First-principles data

With r2SCANh, we obtain for Bi₂InO₆Y (space group Pc) (biaxially strained by +2.4% in the (001) plane) a theoretical smallest direct gap of 4.225 eV.

In experiments on GeHgSe4Sr (Ama2), the band gap is 2.42 eV (powder). Calculations on GeHgSe₄Sr (space group Ama2) with HSE06 hybrid DFT yield a theoretical smallest direct gap of 2.098 eV.

With HSE06 hybrid DFT, we obtain for CsRbNa2Cd2O4 (space group C2) (+1.2% biaxial strain in the (001) plane) a theoretical smallest direct gap of 2.630 eV.

Calculations on LiS (space group P6₃/mmc) ((0001) plane strained biaxially by +4.5%, remaining dimensions unchanged) with MN15 yield a theoretical smallest direct gap of 4.665 eV.

With PBEsol+D3(BJ), we obtain for Ga₂Mg₂S₂Se₃ (space group P-3m1) a theoretical smallest direct gap of 0.716 eV.

Calculations on FI₃Si (space group Pnma) (at 4.5 gigapascals) with r2SCAN+D3(BJ) yield a theoretical smallest direct gap of 3.170 eV.

With DFT-LDA, we obtain for alpha-Br₃CsPb (uniaxial strain ε = +0.5% along [110]) a theoretical smallest direct gap of 1.132 eV.

With HSE06+D3(BJ), we obtain for Al₂GeMgO₆ (space group P-3m1) (fixed MgAl₂SnO₆ cell) a theoretical smallest direct gap of 0.502 eV.

Calculations on C₄H₈N₂S₄ (space group C2/m) with DD-r2SCANH yield a theoretical smallest direct gap of 2.599 eV.

Calculations on HgK₃P₂Rb (space group R3m) with GGA-PBEsol yield a theoretical smallest direct gap of 1.007 eV.

Calculations on InSiTe₃ (space group P-31m) with rev-vdW-DF2 yield a theoretical smallest direct gap of 0.569 eV.

With HSE06 hybrid DFT, we obtain for CdHgSe₆Zn₄ (space group P3m1) a theoretical smallest direct gap of 1.155 eV and a hole mass (harmonic mean over directions) of 0.379 m_e.

Calculations on spinel ZnGa2O4 (space group Fd-3m) (+1.5% biaxial strain in the (001) plane) with GGA-PBEsol yield a theoretical smallest direct gap of 2.526 eV.

With evGW0@r2SCAN, we obtain for La2PbI2 (space group R-3m) a theoretical smallest direct gap of 1.016 eV and a median energy of the optical transitions of 2.676 eV.

With HISS, we obtain for Bi₂MgO₄ (space group C2/m) a theoretical smallest direct gap of 3.833 eV and a hole mass (harmonic mean over directions) of 1.217 m_e.

In experiments on CdTe (F-43m), the band gap is 1.45 eV (298 K). Calculations on CdTe (space group R-3m) with HSE06+D3(BJ) yield a theoretical smallest direct gap of 1.476 eV.